DFT results

Crystal & Symmetry & Case & Method & Remark & Result & experiment \\
\hline
scheelite ZrGeO4 & - & - & PET-OMat-S (machine-learned potential) & - & volume 10.8 Å³ per atom & volume = 10.41 Å³/atom (diffraction) \\
Hf2VSe4Te2 & Cm, no. 8 & - & MACE-MPA-0 (machine-learned potential) & doubtful: it includes the strain energy of another functional's geometry & formation enthalpy -0.96 eV atom⁻¹ & - \\
half-Heusler MnPtSn & F-43m, no. 216 & - & PBEsol+DMFT & - & largest long-lived d-shell local moment in the paramagnetic state 3.814 μB; maximum short-time (τ = 0) d-shell moment 3.930 μB & - \\
Ca4Cu3Zn & Pmm2, no. 25 & - & HSE06 & doubtful: it includes the strain energy of another functional's geometry & formation enthalpy -0.13 eV atom⁻¹ & - \\
MgY2Ag & P4mm & - & AM05 & doubtful: it includes the strain energy of another functional's geometry & ΔE relative to P4/mmm 77.68 meV atom⁻¹ & - \\
Y2TaCo2 & Immm, no. 71 & - & SevenNet-0 (machine-learned potential) & - & B0 105 GPa & - \\
Ca2HfTiO6 & I4/m, no. 87 & - & vdW-DF2 & - & formation enthalpy -3.63 eV atom⁻¹ & - \\
Au3Mg & I4/mmm, no. 139 & - & r²SCAN & - & mean density of states in a window of roughly ±0.2 eV centred on EF 0.279 states/eV per atom; average electron speed at the Fermi level 12.33 10⁵ m/s & - \\
CaH2S2 & P-3m1, no. 164 & - & rVV10 & - & B0 21 GPa & - \\
Sc3Se2S2 & C2/m, no. 12 & +1% uniaxial strain along [010] & PBEsol & - & mean density of states in a window of roughly ±0.2 eV centred on EF 0.444 states/eV per atom; energy difference ΔE with respect to the unstrained lattice 0.609 meV atom⁻¹; applied uniaxial stress (σ > 0 for tension) 0.982 GPa & - \\
YPt2Sn2 & I4/mmm, no. 139 & - & HSE06 & - & calculated VBM–CBM gap 0.00 eV & - \\
Ba2Cu2BiAs & Pmma, no. 51 & - & PBEsol & - & volume 27.2 Å³ per atom & - \\